First-principles data

Cu2GaInTe4 [I-4]
functional: hybrid DFT (HSE06)
calculated band gap: 1.20 eV
measured: Cu2GaInTe4 (alloy, I-42d): band gap 1.27 eV (film, optical absorption)

zinc zirconate [Pnma]
functional: M11
calculated band gap: 11.02 eV

MgO2Zn [P63mc], at 1.5 GPa
functional: TPSSh
calculated band gap: 2.70 eV
measured: Mg0.5Zn0.5O (alloy): band gap 4.5 eV (film, metastable solid solution)

CaHf2N4Sr [P4mm], +1.6% biaxial strain in the (001) plane
functional: DFT (PBEsol)
calculated band gap: 1.41 eV

Cd3Se2SnTe2 [R3m], on the lattice of SnGe3Se2Te2
functional: vdW-DF-cx
calculated band gap: 0.00 eV

germanium diselenide [I-42d], -1.5% biaxial strain in the (110) plane
functional: hybrid DFT (HSE06)
calculated band gap: 2.56 eV
measured: unstrained GeSe2 (amorphous): optical gap 2.1 eV (298 K)

C4Hf2MoSi [P3m1], +2.25% uniaxial strain along [1-100]
functional: r²SCAN-L
calculated band gap: 0.00 eV

As4MgNa2Rb2Zn3 [Fmm2]
functional: DSH
calculated band gap: 1.14 eV

BrCsF2Sn [Cm], +0.75% uniaxial strain along [010]
functional: DD-PBE0
calculated band gap: 5.10 eV

copper indium diselenide [I-42m]
functional: DFT (PBEsol)
calculated band gap: 1.10 eV
measured: CuInSe2 (phase not stated): band gap 1.04 eV (direct, p-type)

AcNaSe2Sr2Te2 [P2/m], +1% uniaxial strain along [010]
functional: hybrid DFT (HSE06)
calculated band gap: 2.09 eV

SrBaSi [P42/mmc]
functional: HLE17
calculated band gap: 0.34 eV

lanthanum fluoride sulfide [P63/mmc]
functional: DFT (LDA)
calculated band gap: 1.79 eV
measured: LaSF (P4/nmm): band gap 2.8 eV (optical absorption edge)

Hf2S [P63/mmc], +1.5% biaxial strain in the (0001) plane
functional: rev-vdW-DF2
calculated band gap: 0.00 eV

CsNbRb2Se3Te [Cm], +3% uniaxial strain along [010], other dimensions held
functional: hybrid DFT (HSE06)
calculated band gap: 2.62 eV

BaHfO8P2 [P-3m1], +1.5% biaxial strain in the (0001) plane
functional: hybrid DFT (HSE06)
calculated band gap: 5.99 eV

CsIn2NbTe4 [I-42m]
functional: hybrid DFT (HSE06)
calculated band gap: 1.74 eV

AcLi2NaP2 [P-3m1], -4.5% biaxial strain in the (0001) plane, other dimensions held
functional: HISS+SOC
calculated band gap: 1.44 eV

PtSSi [Pca21]
functional: DD-r²SCANH
calculated band gap: 1.78 eV

BeCdSe2 [Cm]
functional: hybrid DFT (HSE06)
calculated band gap: 2.48 eV

stannite-type Cu2GeHgS4, +0.5% biaxial strain in the (110) plane
functional: PBE0
calculated band gap: 1.76 eV
measured: unstrained Cu2GeHgS4 (high-temperature orthorhombic, Pmn21): band gap 1.6 eV

YSn2N3 [I4/mmm]
functional: hybrid DFT (HSE06)
calculated band gap: 0.00 eV

AgZn2GaTe4 [I-42m]
functional: SG4
calculated band gap: 0.79 eV

Hg2S2Te3Zn3 [Imm2], +2% uniaxial strain along [100]
functional: HSE12+SOC
calculated band gap: 0.88 eV